formula & space group & system & functional & remark & result & expt. \\
\hline
KMgF3 fluoroperovskite & - & Bi at the Mg position, substituted fraction x = 1/7 & DFT (PBEsol) & doubtful: it includes the strain energy of another functional's geometry & substitution energy 7.65 eV & - \\
SnGeSb4Te8 & C2/m, #12 & two-dimensional structure, 1 ML & HSEsol & - & electron affinity 4.25 eV & - \\
Ga3As2Sb & P3m1, #156 & S at the Sb position, substituted fraction x = 1/4 & DFT-LDA & doubtful: it includes the strain energy of another functional's geometry & substitution energy -0.66 eV & - \\
B2 NiAl & Pm-3m, #221 & - & PET-OMat-S (machine-learned potential) & - & volume 12.0 Å³ per atom & volume 11.96 Å³/atom (diffraction) \\